wurtzite BP, +1.5% biaxial strain parallel to (10-10) by HSE => calculated band gap 1.81 eV [lab value: unstrained BP (phase not stated): band gap = 2.1 eV (indirect, approximate)]
ZnMg2O3 (No. 71) by SevenNet-l3i5 (machine-learned potential) => volume 9.8 Å³ per atom
ordered Mg0.75Zn0.25O (No. 166), uniaxially strained by +1.6% along [1-100] by LDA => calculated smallest direct gap 3.295 eV
ordered Al1.5In0.5S3 (No. 146) by evGW@r2SCAN => calculated smallest direct gap 3.817 eV
ordered Hg0.25Zn0.75S0.25Te0.75 (No. 160) by r2SCAN+rVV10 => formation energy -0.47 eV per atom
SiP (P-3m1), +0.5% biaxial strain in the (0001) plane by r2SCAN+D3(BJ) (remark: without LO-TO splitting) => highest zone-center phonon frequency 559 cm⁻¹ [lab value: unstrained SiP (Cmc21): highest zone-centre phonon = 554 cm⁻¹ (polarised Raman)]
corundum-type V2O3 by PBEsol+DMFT => largest lasting moment of a d shell in the paramagnet 1.620 μB, largest instantaneous moment of a d shell 2.059 μB, mass enhancement of the quasiparticles 4.841
Hf2SiS6 (No. 162) by rev-vdW-DF2 (remark: doubtful: the gap is so narrow that the bands may be inverted) => hole mass (harmonic mean over directions) 0.760 m_e
RhCoMnHf (No. 216) by LDA => density of states within about 0.2 eV of the Fermi level 0.511 states/eV per atom, mean Fermi velocity 2.977 10⁵ m/s, spin polarisation near the Fermi level -36.94 %, largest spin moment on one atom 3.326 μB
CaS2O6 (R3) by rVV10 => mean electron effective mass 1.25 electron masses
Mg2NF (No. 141), -1% biaxial strain parallel to (110) by GGA-PBEsol => lattice constant a 4.169 Å, lattice constant c 9.916 Å, density 3.146 g/cm³, mean distance to the nearest neighbour 2.114 Å, shortest distance from Mg to its first shell of neighbours 2.114 Å, longest distance from Mg to its first shell of neighbours 2.124 Å [lab value: unstrained Mg2NF (tetragonal, I41/amd): a = 4.186, c = 10.042 Å (powder X-ray diffraction), density = 3.07 g/cm³ (X-ray density, powder X-ray diffraction)]
Pd2NiMg (No. 123) by GGA-PBEsol => lowest optical phonon at the zone centre (negative if imaginary) 52.81 cm⁻¹
ZnPbS2 (No. 31) by optPBE-vdW => hole mass (harmonic mean over directions) 0.899 m_e
Al2GaN3 (No. 44), uniaxially strained by -0.75% along [001] by DD-r2SCANH => calculated band gap 5.32 eV [lab value: Al2GaN3 (alloy, P63mc): band gap = 4.87 eV (film, optical transmittance and reflectance)]
Ag5Sr (No. 216) by PET-OMat-S (machine-learned potential) => volume 21.5 Å³ per atom [lab value: Ag5Sr (P6/mmm): volume = 21.47 Å³/atom (diffraction)]
TeS2 (No. 166), -2% biaxial strain parallel to (0001) by DD-PBE0 => calculated smallest direct gap 1.008 eV
Sn3InRh2 (No. 42) by GGA-PBEsol => density 9.701 g/cm³, mean distance to the nearest neighbour 2.780 Å, lattice constant a 5.624 Å, lattice constant b 9.152 Å, lattice constant c 9.002 Å, mean distance from Sn to its 15 nearest neighbours 3.210 Å
TaFeO4 (No. 22) by PBEsol+DMFT => largest lasting moment of a d shell in the paramagnet 4.704 μB, largest instantaneous moment of a d shell 4.731 μB
NiPtCo2Cu2 (No. 123) by r²SCAN => density of states within about 0.2 eV of the Fermi level 0.709 states/eV per atom, spin polarisation near the Fermi level -50.87 %, largest spin moment on one atom 2.046 μB
In2ZnBaGe (No. 44) by GGA-PBEsol => volume 25.3 Å³ per atom
ordered Mo0.5W0.5Si2 (No. 65) by GGA-PBEsol => elastic Debye temperature 676.9 K
Sn2GaCd (No. 123), cell parameters taken from InGaSn2 by GGA-PBEsol (remark: doubtful) => density of states within about 0.2 eV of the Fermi level 0.485 states/eV per atom, mean Fermi velocity 10.57 10⁵ m/s
Ru3Mo (No. 59) by GGA-PBEsol => formation energy -0.04 eV per atom
Ir3RuSc4 (No. 139) by HSE => calculated band gap 0.00 eV